DFT results

Task: estimate the DFT (PBEsol) result for MoAg (space group Amm2).
Answer: bulk elastic modulus 156 GPa

Q: What does DFT (PBEsol) give for NaAlS2 (space group R3m)?
A: The atomic volume is 18 Å3/atom.

Q: What does hybrid DFT (HSE06) give for hexagonal LiBeP (space group #187) (remark: doubtful: it includes the strain energy of another functional's geometry)?
A: The E_f is -0.6 eV atom⁻¹.

Task: estimate the rev-vdW-DF2 result for tetragonal SrCu₂Te₂ (space group #139) (+2.4% uniaxial strain along [100]).
Answer: lowest ω_opt(Γ) (< 0 if imaginary) -74.21 1/cm

Q: What does DFT (r2SCAN) give for hexagonal SrHgSi (space group #194) (+0.8% uniaxial strain along [0001])?
A: The unit-cell parameter c is 9.067 Å, the crystal density is 6.653 g cm⁻³ and the mean NN distance is 2.873 Å.

Q: What does DFT (r2SCAN) give for KNaTeBr4Cl2 (space group C2)?
A: The highest Γ-point phonon frequency of the simulation cell is 246.4 1/cm and the formation energy referenced to the P312 phases of KNaTeBr₆ and KNaTeCl₆ is -0.188 meV per atom.

Q: What does DFT (PBEsol) give for orthorhombic SrLaAuS₃ (space group #63) (on the lattice of SrYAuS3)?
A: The lowest ω_opt(Γ) (< 0 if imaginary) is 47.41 1/cm.

Q: What does DFT (r2SCAN) give for orthorhombic CaLaRhNi (space group #38)?
A: The crystal density is 6.240 g cm⁻³, the mean NN distance is 2.752 Å, the lattice parameter along the a axis is 4.127 Å, the unit-cell parameter b is 4.072 Å, the unit-cell parameter c is 10.79 Å and the mean bond length between the Rh site and its 2 nearest neighbours is 2.497 Å.

In the lab, SmBi2O4Cl (P4/mmm) shows a volume of 16.90 Å³/atom (diffraction).
Q: What does PET-OMat-S (machine-learned potential) give for tetragonal SmBi₂O₄Cl (space group #123)?
A: The atomic volume is 18 Å3/atom.

Q: What does hybrid DFT (HSE06) give for orthorhombic CaLaPd (space group #63) (remark: without LO-TO splitting)?
A: The highest phonon wavenumber at q = 0 (without LO–TO splitting) is 164 1/cm.

Task: estimate the DFT (r2SCAN) result for monoclinic MoP₂ (space group #12) (on the lattice of NbP2).
Answer: density of states within about 0.2 eV of the Fermi energy 0.343 states/eV per atom

Q: What does DFT (PBEsol) give for monoclinic Be₂Si₂Bi₃Sb (space group #5)?
A: The lowest ω_opt(Γ) (< 0 if imaginary) is 53.93 1/cm.

Task: estimate the HSE12s result for trigonal GaAl₃N₃As (space group #156) (-2.4% biaxial strain in the (0001) plane).
Answer: lowest ω_opt(Γ) (< 0 if imaginary) 55.37 1/cm

Task: estimate the DFT (r2SCAN) result for cubic Cs₂SiCl₆ (space group #225).
Answer: atomic volume 30 Å3/atom

Q: What does LC-ωPBE give for monoclinic Ag₂Pb₂S₃ (space group #12) (on the lattice of Na2Pb2S3)?
A: The computed lowest direct bandgap is 5.963 eV.

Task: estimate the HISS result for orthorhombic YNi₄Si (space group #65).
Answer: computed E_gap 0.0 eV